When hexagonal GaBC (No. 187) is calculated with DFT-LDA (remark: doubtful: it relaxed to a cell whose proportions differ from the given one's by over 8%), the density of states within about 0.2 eV of the Fermi level is 0.215 states/eV per atom and the mean Fermi velocity is 9.123 10⁵ m/s.
When CuPt-ordered InAlP2 (R3m) is calculated with GGA-PBE, the density is 3.597 g/cm³, the mean distance to the nearest neighbour is 2.428 Å, the lattice constant a is 4.049 Å, the lattice constant c is 19.88 Å and the mean distance from the In site to its 4 nearest neighbours is 2.540 Å.
We ran GGA-PBE on monoclinic MgCdZn2Te4 (No. 6) ((001)-plane biaxial strain: -2.25%) and found that its volume is 31.5 Å³ per atom.
When Zn2STe (R3m) is calculated with RPBE, the volume is 26.3 Å³ per atom.
We ran DFT-LDA on tetragonal NaCuBr2 (No. 123) (remark: doubtful: the gap is so narrow that the bands may be inverted) and found that its electron effective mass is 0.21 electron masses.
We ran rVV10 on RuPBr (P-6m2) (at 0.5 GPa) and found that its change in volume is -4.620 %.
When cubic ZnO (No. 216) is calculated with r²SCAN, the volume is 11.9 Å³ per atom. In the lab, ZnO (P63mc) shows a volume of 11.90 Å³/atom (298 K, diffraction).
When monoclinic HgZn2O3 (No. 5) is calculated with MACE-MPA-0 (machine-learned potential), the bulk modulus is 109 GPa.